Computed values

| formula | symmetry | theory | formation energy from the elements [eV/atom] | measured |
|---|---|---|---|---|
| Be1 Gd2 O6 Si1 | R-3 | r²SCAN | -3.3 | - |
| Cu1 Ni1 O4 V1 | P-1 | r²SCAN+U | -1.6 | - |
| TiGe2O6 | P42/mnm | HSE06 | -2.2 | - |
| Li1 O4 Ti5 | P6<sub>3</sub>/mmc | r²SCAN+rVV10 | -2.4 | - |
| Ag1 B1 Hg23 Mg7 S32 | Cm | HSEsol | -0.5 | - |
| Ga1 Na1 O6 Sr1 Te1 | I-4 | r²SCAN | -2.0 | - |
| La2 O4 | P-1 | r²SCAN | -3.1 | - |
| LiTiO(AsO4) | Pnma | r²SCAN | -2.3 | - |
| Li2H4TeO6 | C2/m | optB88-vdW | -1.4 | - |
| Ni1 O2 Sr1 | Pmmm | r²SCAN+U | -2.0 | - |
| Ge1 Pt6 Rh1 | I4mm | r²SCAN | -0.1 | - |
| lead monoxide (PbO) | P4/nmm | r²SCAN | -1.2 | formation enthalpy = -219.2 kJ/mol (litharge, tetragonal, B10 type, 298 K) |
| Bi1 Cr1 O7 Sc1 | P-3 | r²SCAN+rVV10 | -1.9 | - |
| B1 Ir2 Mg2 | P4/mbm | r²SCAN | -0.5 | - |
| Ni2 Sc3 Zr3 | Cm | r²SCAN | -0.2 | - |
| B20 Fe1 Mg6 Rh3 | Pm | r²SCAN | -0.2 | - |
| Al1 Li1 Mg1 | Fddd | r²SCAN | 0.0 | - |
| Al1 Mn1 O16 Ta1 Ti5 | Cmm2 | r²SCAN+U | -3.1 | - |
| AlB2-type niobium diboride | - | r²SCAN | -0.8 | formation enthalpy = -251 kJ/mol |
| Ca1 Cl1 N1 Sr1 | R3m | r²SCAN+rVV10 | -1.8 | - |
| Au1 O4 V1 | Imma | r²SCAN | -1.2 | - |
| Mo2 S2 Se4 Si1 | Pc | r²SCAN | -0.7 | - |
| LiAs3O8 | P21/c | r²SCAN+rVV10 | -1.4 | - |
| Pt14PTe13 | R3 | r²SCAN | -0.4 | - |
| NaNi28Zn22Ga5 | C2/m | r²SCAN | -0.2 | - |
| Ba2 Ce1 O6 Ru1 | Fm-3m | r²SCAN | -2.8 | - |
| MgHg3S4 | P-43m | HSEsol | -0.6 | - |
| H1 Na1 Te1 Zn1 | P2<sub>1</sub>/m | r²SCAN+rVV10 | -0.5 | - |
| orthorhombic potassium cyanide | Pmmn | r²SCAN | -0.4 | KCN (Fm-3m): formation enthalpy = -113 kJ/mol (298 K) |
| Ba1 Cs2 I6 Sr1 | P2<sub>1</sub>/c | r²SCAN | -1.9 | - |
| hafnium digermanide (HfGe<sub>2</sub>) | P-4m2 | r²SCAN | -0.4 | - |
| Ba2ZrTiS6 | Cm | r²SCAN+rVV10 | -2.0 | - |